{"formula": "Pt₆NiZn₂", "sg": "Fmmm, No. 69", "xc": "r²SCAN", "DOS within ~0.2 eV of E_F [states/eV per atom]": 0.755, "G_Hill [GPa]": 76.85, "VRH-averaged elastic modulus E [GPa]": 207.6, "Poisson's ratio (Hill)": 0.351, "longitudinal wave speed c_L in a polycrystal [km/s]": 4.358, "S-wave velocity of the polycrystalline material [km/s]": 2.089}
{"formula": "Ag₅Sn", "sg": "Cmmm, No. 65", "xc": "PET-OMat-S (machine-learned potential)", "volume per atom [Å³/atom]": 18.8}
{"formula": "Cu₂HgSnS₄(110) surface", "sg": "Pmn2₁, No. 31", "case": "10.1 Å thick", "xc": "r²SCAN", "surface formation energy [J/m2]": 0.25}
{"formula": "TiAu4", "sg": "C2/m", "case": "Li substituting for Ti, 1 in 6", "xc": "r²SCAN", "DOS within ~0.4 eV of E_F [states/eV per atom]": 0.372}
{"formula": "Ag₂SnSe₃", "case": "(010) surface slab, ~13 Å thick ({110} of the parent cubic lattice)", "xc": "GGA-PBEsol", "DOS within ~0.2 eV of E_F [states/eV per atom]": 0.084}
{"formula": "Cs2ZnSnTe2Se2", "sg": "C2", "xc": "PET-OMat-S (machine-learned potential)", "volume per atom [Å³/atom]": 37.6}
{"formula": "ordered Hf₀.₅Zr₀.₅VS₄", "sg": "C2/m, No. 12", "case": "2D form, 2 monolayers", "xc": "HSE06+D3(BJ)", "valence band maximum below the vacuum level [eV]": 6.69}
{"formula": "SnGeIn4Se8", "sg": "R3m", "case": "neutral Se vacancy (next to 3 In and 1 Sn), 28-atom cell, from the pure elements", "xc": "HSE", "remark": "doubtful: it includes the strain energy of another functional's geometry", "formation energy E_f [eV]": 0.46}
{"formula": "CrSeI", "sg": "P2₁/m, No. 11", "case": "S_Se, 1 of 8 replaced", "xc": "DFT-LDA", "substitution energy [eV]": -0.50}
{"formula": "1T-titanium ditelluride", "sg": "P3̄m1, No. 164", "case": "In_Ti, 1 of 9 replaced", "xc": "HSE06+D3(BJ)", "remark": "doubtful: it includes the strain energy of another functional's geometry", "substitution energy [eV]": 2.55}
{"formula": "ScGaAl₂O₆(101̄0) surface", "sg": "P3̄m1, No. 164", "case": "10.9 Å thick", "xc": "vdW-DF2", "computed bandgap [eV]": 2.39}
{"formula": "LiNbO3-type MgTiO3", "sg": "R3c", "xc": "DD-RSH-CAM", "computed width of the largest electronic gap close to E_F [eV]": 6.668, "computed E_LUMO − E_HOMO [eV]": 6.668, "experiment": "MgTiO3 (R-3): band gap = 3.7 eV (298 K)"}
{"formula": "EuIrAl₄Si₂", "sg": "P4/mmm, No. 123", "case": "Sr_Eu, 1 of 4 replaced", "xc": "SevenNet-0 (machine-learned potential)", "substitution energy [eV]": 0.47}
{"formula": "Cu3AsSe4", "sg": "Pmn21", "xc": "DFT-LDA", "DOS within ~0.4 eV of E_F [states/eV per atom]": 0.366}
{"formula": "Sr₂CaWN₄", "sg": "Pmn2₁, No. 31", "case": "Nb_W, 1 of 4 replaced", "xc": "GGA-PBEsol", "remark": "doubtful", "cell spin magnetic moment [Bohr magnetons]": 0.319, "largest atomic spin magnetic moment [Bohr magnetons]": 0.096}
{"formula": "Mg₃Ta₆O₁₁", "sg": "P3̄m1, No. 164", "case": "Se_O (next to 4 Ta), 1 of 22 replaced", "xc": "DD-r2SCANH", "computed width of the largest electronic gap close to E_F [eV]": 1.118, "computed E_LUMO − E_HOMO [eV]": 1.118}
{"formula": "LaPd₄Sn₂(101) surface", "sg": "I4/mcm, No. 140", "case": "14.6 Å thick", "xc": "HISS", "computed bandgap [eV]": 0.00}
{"formula": "Zr₃AlN", "sg": "Cmcm, No. 63", "case": "S_N, 1 of 6 replaced", "xc": "r²SCAN", "DOS within ~0.4 eV of E_F [states/eV per atom]": 0.531}
{"formula": "Ca₃PtAl₃Sn₂", "case": "(101̄0) surface slab, thickness: approx. 12 Å, indexing: ordered cell", "xc": "r²SCAN", "DOS within ~0.2 eV of E_F [states/eV per atom]": 0.447}
{"formula": "strontium tellurite", "sg": "P2₁/c, No. 14", "case": "P_O (site 3 of 3), 1 of 24 replaced", "xc": "r²SCAN", "cell spin magnetic moment [Bohr magnetons]": 1, "largest atomic spin magnetic moment [Bohr magnetons]": 0.370}
{"formula": "CaZn2GaSi", "sg": "I-4m2", "case": "(100) surface, 6.0 Å film", "xc": "r2SCAN+SOC", "remark": "doubtful", "DOS within ~0.2 eV of E_F [states/eV per atom]": 0.374}
{"formula": "ilmenite-type zinc metastannate", "sg": "R3̄, No. 148", "xc": "HLE16", "computed bandgap [eV]": 2.77, "experiment": "band gap = 3.7 eV (powder, optical absorption)"}
{"formula": "Ti₃Ge", "sg": "Cmcm, No. 63", "xc": "r²SCAN", "formation energy [eV/atom]": -0.47}
{"formula": "ordered In₀.₅Ga₀.₅P₀.₇₅As₀.₂₅", "sg": "Pm, No. 6", "case": "neutral As_P (site 2 of 6), 32-atom cell, μ_i = μ_i(pure element)", "xc": "DFT-LDA", "remark": "doubtful: it includes the strain energy of another functional's geometry", "formation energy E_f [eV]": 0.01}